Simulation summary

Au1 S4 V2 (space group No. 44), (031) surface, S-terminated, with Au, S and V beneath, from the bulk band edges | r²SCAN | electron affinity 5.4 eV
Ba4TiAs4 (space group P-43n), (100) surface, ending in 4 Ba (out of Ba4As2) over 2 Ba, 2 As, 4 As and 3 Ti, from the bulk band edges | r2SCAN+rVV10 | electron affinity 1.4 eV
Gd1 O6 Ru1 Sr2 (space group No. 14), (10-1) surface, O-terminated, with O and O beneath, from the bulk band edges | HSE | electron affinity 3.8 eV
ordered HgSn0.5Si0.5P2 (space group No. 82), (110) surface, P-terminated, with HgSn beneath, from the bulk band edges | r²SCAN | electron affinity 4.4 eV
yttrium carbonate (Y2(CO3)3) (space group No. 199), (111) surface, terminated by 3 O, with 3 O and YC3O3 beneath, from the bulk band edges | HSE | electron affinity 1.6 eV
ordered K1.5Na0.5SO4 (space group No. 164), (10-10) surface, terminated by half a layer of KNa, with 2 O beneath, from the bulk band edges | HSE | electron affinity -1.3 eV
Al2 As6 Sr5 (space group No. 55), (010) surface, terminated by half a layer of Sr, with Sr and As beneath, from the bulk band edges | HSE | electron affinity 1.8 eV
Ba3 Ge1 Mg1 N4 (space group No. 52), (011) surface, terminated by half a layer of MgN2, with Ba beneath, from the bulk band edges | r²SCAN | electron affinity 0.8 eV
RhSbP (space group P21/c), (001) surface, ending in Sb over P, from the bulk band edges | r²SCAN | electron affinity 4.4 eV
B1 La3 O9 W1 (space group No. 173), (10-10) surface, terminated by 2 O, with O beneath, from the bulk band edges | r²SCAN | electron affinity 3.4 eV
CsNiCl3 (space group P63/mmc), (11-20) surface, ending in Cl over CsNiCl, from the bulk band edges | r2SCAN+U+rVV10 | electron affinity 3.8 eV
C1 N4 Si2 (space group No. 41), (100) surface, N-terminated, with Si beneath, from the bulk band edges | HSE | electron affinity 1.9 eV
CuZn2AlSe4 (space group I-42m), (110) surface, ending in CuAlSe2 over Zn2Se2, from the bulk band edges | HSE | electron affinity 3.7 eV
molybdenum ditelluride (MoTe2) (space group No. 64), (001) surface, Te-terminated, with Mo, pattern: 1 of 2 that end so beneath, from the bulk band edges | r2SCAN+rVV10 | electron affinity 4.0 eV; vs experimental value: MoTe2 (P63/mmc): electron affinity 4.14 eV (film, 5.6 nm, UPS valence edge combined with the Tauc gap)
Ba9Ge4O (space group I4/m), (001) surface, ending in Ba9Ge4O over Ba9Ge4O, from the bulk band edges | HSE | electron affinity 2.2 eV
bismuth pentafluoride (BiF5) (space group No. 87), (210) surface, terminated by 2 F (out of BiF5), with BiF3 (out of BiF5) and BiF5 beneath, from the bulk band edges | HSE | electron affinity 8.1 eV